Computed values

Crystal	Symmetry	System	Method	Remark	Result	experimental value
KYVO4	Pbcm	-	PBE+U	-	lattice constant a 12.57 Å; lattice constant b 5.568 Å; lattice constant c 5.481 Å	-
RuCoIrPtSi8	Pmm2	+2.4% isotropic strain within the (001) plane	DFT-PBEsol	-	lattice constant a 3.947 Å; lattice constant b 6.074 Å; lattice constant c 7.396 Å; density 7.231 g/cm³; mean distance to the nearest neighbour 2.374 Å; shortest distance from Pt to its first shell of neighbours 2.497 Å	-
GeSi7C8	P3m1	+0.75% uniaxial strain parallel to [0001]	DFT-PBE	-	lattice constant a 3.112 Å; lattice constant c 20.55 Å; density 3.521 g/cm³; mean distance to the nearest neighbour 1.905 Å; shortest distance from C to its first shell of neighbours 1.892 Å; longest distance from C to its first shell of neighbours 2.020 Å	-
ScTaMo2	P2/m	+1% biaxial strain in the (001) plane	DFT-PBE	-	lattice constant a 2.866 Å; lattice constant b 4.524 Å; lattice constant c 5.506 Å; density 9.825 g/cm³; mean distance to the nearest neighbour 2.782 Å; shortest distance from Ta to its first shell of neighbours 2.769 Å	-
MnFeNi6	P4/mmm	-0.75% isotropic strain within the (110) plane	DFT-PBEsol	-	lattice constant a 3.492 Å; lattice constant c 13.92 Å; density 9.056 g/cm³; mean distance to the nearest neighbour 2.448 Å; shortest distance from Mn to its first shell of neighbours 2.454 Å; longest distance from Mn to its first shell of neighbours 2.491 Å	-
cubic perovskite BaTiO3	-	-1% isotropic strain within the (111) plane	DFT-PBE	-	lattice constant a 4.010 Å; density 6.007 g/cm³; mean distance to the nearest neighbour 2.168 Å; shortest distance from Ti to its first shell of neighbours 2.005 Å; longest distance from Ti to its first shell of neighbours 2.005 Å; strain normal to the (111) plane 0.530 %	unstrained BaTiO3 (cubic perovskite, Pm-3m): a = 3.996 Å; unstrained BaTiO3 (cubic, Pm-3m): density = 6.02 g/cm³
TaNbV2N4	Pmm2	+2% isotropic strain within the (001) plane	DFT-PBEsol	-	lattice constant a 2.905 Å; lattice constant b 5.608 Å; lattice constant c 4.847 Å; density 9.079 g/cm³; mean distance to the nearest neighbour 2.138 Å; shortest distance from N to its first shell of neighbours 2.127 Å	-
PrNi10Ge2	P4/nmm	-	DFT-PBE	-	lattice constant a 8.329 Å; lattice constant c 4.778 Å	-
V5B2Si	I4/mcm	-1% uniaxial strain parallel to [110]	DFT-r2SCAN	-	lattice constant a 5.731 Å; lattice constant c 10.72 Å; density 5.742 g/cm³; mean distance to the nearest neighbour 2.169 Å; shortest distance from V to its first shell of neighbours 2.218 Å; longest distance from V to its first shell of neighbours 2.680 Å	unstrained V5B2Si (I4/mcm): a = 5.81, c = 10.79 Å (diffraction)
CaGa4O7	C2/c	-3% uniaxial strain along [001]	DFT-PBE	-	lattice constant a 13.35 Å; lattice constant b 9.320 Å; lattice constant c 5.517 Å; density 4.293 g/cm³; mean distance to the nearest neighbour 1.886 Å; shortest distance from Ga to its first shell of neighbours 1.824 Å	-
GdMn2F8	I-42m	-	PBE+U	-	lattice constant a 5.059 Å; lattice constant c 11.40 Å	-
CrFeCuIn	P4mm	-	DFT-PBEsol	not the ground state	lattice constant a 3.115 Å; lattice constant c 5.791 Å; density 8.457 g/cm³; mean distance to the nearest neighbour 2.558 Å; shortest distance from Cu to its first shell of neighbours 2.519 Å; longest distance from Cu to its first shell of neighbours 3.115 Å	-
HFeO2	C2/c	-	DFT-PBEsol	-	lattice constant a 3.075 Å; lattice constant b 11.96 Å; lattice constant c 3.724 Å; density 4.312 g/cm³; mean distance to the nearest neighbour 1.559 Å; β of the conventional cell 90.89 °	HFeO2 (orthorhombic): density = 4.28 g/cm³
delafossite-type CuTaN2	-	-	DFT-r2SCAN	-	lattice constant a 3.143 Å; lattice constant c 17.43 Å; density 9.105 g/cm³; mean distance to the nearest neighbour 1.912 Å; shortest distance from N to its first shell of neighbours 1.850 Å; longest distance from N to its first shell of neighbours 1.850 Å	a = 3.136, c = 17.438 Å (293 K, diffraction)
LiLaTiO4	P4/nmm	-2.25% isotropic strain within the (001) plane	DFT-PBE	-	lattice constant a 3.683 Å; lattice constant c 12.79 Å; density 4.935 g/cm³; mean distance to the nearest neighbour 2.039 Å; shortest distance from La to its first shell of neighbours 2.405 Å; longest distance from La to its first shell of neighbours 2.661 Å	unstrained LiLaTiO4 (Ruddlesden-Popper type, P4/nmm): a = 3.772, c = 12.083 Å
Sr2AlTaO6	P4/mmm	+1.5% biaxial strain in the (001) plane	DFT-r2SCAN	-	lattice constant a 3.991 Å; lattice constant c 7.734 Å; density 6.459 g/cm³; mean distance to the nearest neighbour 2.090 Å; shortest distance from Ta to its first shell of neighbours 1.950 Å; longest distance from Ta to its first shell of neighbours 1.995 Å	-
wurtzite AlP	P63mc	+3% uniaxial strain along [1-100]	DFT-PBE	-	lattice constant a 3.967 Å; lattice constant c 6.348 Å; density 2.269 g/cm³; mean distance to the nearest neighbour 2.391 Å; shortest distance from P to its first shell of neighbours 2.391 Å; longest distance from P to its first shell of neighbours 2.414 Å	unstrained AlP (zincblende, F-43m): density = 2.38 g/cm³
tetragonal WSi2	I4/mmm	-	DFT-PBEsol	-	lattice constant a 3.204 Å; lattice constant c 7.820 Å; density 9.930 g/cm³; mean distance to the nearest neighbour 2.596 Å	a = 3.21, c = 7.88 Å (tetragonal), density = 9.87 g/cm³ (tetragonal, theoretical density)
P-Cu2WS4	-	-	PBE+D3(BJ)	-	lattice constant a 5.379 Å; lattice constant c 5.065 Å; density 4.976 g/cm³; mean distance to the nearest neighbour 2.261 Å; shortest distance from W to its first shell of neighbours 2.243 Å; longest distance from W to its first shell of neighbours 2.243 Å	a = 5.424, c = 5.234 Å (powder, X-ray diffraction)
SrCa2V2O7	Cmcm	-	PBE+U	-	lattice constant a 18.99 Å; lattice constant b 5.615 Å; lattice constant c 5.556 Å	-
Cs2PNO6	Pm	-2% isotropic strain within the (100) plane	DFT-PBEsol	-	lattice constant a 5.192 Å; lattice constant b 5.883 Å; lattice constant c 7.535 Å; density 3.068 g/cm³; mean distance to the nearest neighbour 1.701 Å; shortest distance from Cs to its first shell of neighbours 2.988 Å	-
LiLaZn4Ge4	P4mm	+1.5% uniaxial strain along [110]	DFT-PBEsol	-	lattice constant a 4.243 Å; lattice constant c 10.48 Å; density 6.142 g/cm³; mean distance to the nearest neighbour 2.600 Å; shortest distance from Ge to its first shell of neighbours 2.381 Å; longest distance from Ge to its first shell of neighbours 2.604 Å	-
Y4MgZnSe8	F-43m	-	DFT-PBE	-	lattice constant a 11.61 Å; density 4.577 g/cm³; mean distance to the nearest neighbour 2.654 Å; shortest distance from Mg to its first shell of neighbours 2.603 Å; longest distance from Mg to its first shell of neighbours 2.603 Å	-
PbGe2C	P3m1	2 GPa	r2SCAN+rVV10	-	lattice constant a 3.204 Å; lattice constant c 8.427 Å; density 8.079 g/cm³; mean distance to the nearest neighbour 2.215 Å; shortest distance from Pb to its first shell of neighbours 2.439 Å; longest distance from Pb to its first shell of neighbours 2.439 Å	-